Calculated properties

According to hybrid DFT (HSE06), PbCa$_{2}$NaCl$_{8}$ (P2/m) has a calculated smallest direct gap of 0.89 eV and a calculated band gap with SOC of 0.84 eV.
According to hybrid DFT (HSE06), C$_{10}$H$_{17}$Cl$_{4}$N$_{3}$V (P$\bar{1}$) has a calculated smallest direct gap of 3.54 eV.
At the hybrid DFT (HSE06) level, Rh$_{5}$MnS$_{8}$ (F$\bar{4}$3m) shows a calculated smallest direct gap of 1.11 eV.
At the hybrid DFT (HSE06) level, SnPdScLi (F$\bar{4}$3m) shows a calculated smallest direct gap of 1.17 eV, a calculated band gap with SOC of 0.60 eV and a calculated direct gap E$_{g}$,dir with spin-orbit coupling included of 1.13 eV.
According to r2SCAN+rVV10, CsRb2Ag3Sb2 (R-3m) has a calculated smallest direct gap of 1.55 eV and a calculated band gap with SOC of 1.36 eV.
At the GW (G0W0 from r2SCAN) level, BiSr$_{4}$AsO (I4mm) shows a calculated smallest direct gap of 2.22 eV, a spectral weight of the quasiparticle peak at the VBM of 0.77, a renormalisation factor Z at the conduction-band minimum of 0.79, a calculated band gap with SOC of 1.76 eV and a calculated direct gap E$_{g}$,dir with spin-orbit coupling included of 1.82 eV.
According to hybrid DFT (HSE06), KNaMn2F6 (Cm) has a calculated smallest direct gap of 5.12 eV.
According to hybrid DFT (HSE06), C$_{5}$H$_{10}$N$_{2}$O$_{2}$ (P2$_{1}$/c) has a calculated smallest direct gap of 5.81 eV and a calculated band gap with SOC of 5.81 eV.
At the hybrid DFT (HSE06) level, NaCo2F6 (C2/m) shows a calculated smallest direct gap of 0.46 eV.
In the lab, AgGa0.5In0.5Te2 (alloy, I-42d) shows a band gap of 1.16 eV (film, 295 K, optical absorption edge) and a band gap of 1.14 eV (film, optical absorption). According to hybrid DFT (HSE06), GaInAg$_{2}$Te$_{4}$ (I$\bar{4}$2m) has a calculated smallest direct gap of 0.65 eV, a calculated band gap with SOC of 0.40 eV and a calculated direct gap E$_{g}$,dir with spin-orbit coupling included of 0.40 eV.
According to hybrid DFT (HSE06), Y$_{2}$GeRuO$_{8}$ (C2) has a calculated smallest direct gap of 1.97 eV.
At the hybrid DFT (HSE06) level, Cd$_{2}$BaSb$_{2}$ (P$\bar{3}$m1) shows a calculated smallest direct gap of 0.55 eV, a calculated band gap with SOC of 0.29 eV and a calculated direct gap E$_{g}$,dir with spin-orbit coupling included of 0.32 eV.
At the hybrid DFT (HSE06) level, Al$_{2}$GaCsCl$_{8}$ (R$\bar{3}$) shows a calculated smallest direct gap of 5.43 eV and a calculated band gap with SOC of 5.41 eV.
At the hybrid DFT (HSE06) level, VO2F (P212121) shows a calculated smallest direct gap of 3.52 eV and a calculated band gap with SOC of 3.51 eV.
At the hybrid DFT (HSE06) level, NiGeS3 (C2/m) shows a calculated smallest direct gap of 2.71 eV and a calculated band gap with SOC of 2.48 eV.
According to r2SCAN+U, CoBi$_{12}$O$_{20}$ sillenite has a calculated smallest direct gap of 1.48 eV and a calculated band gap with SOC of 1.48 eV.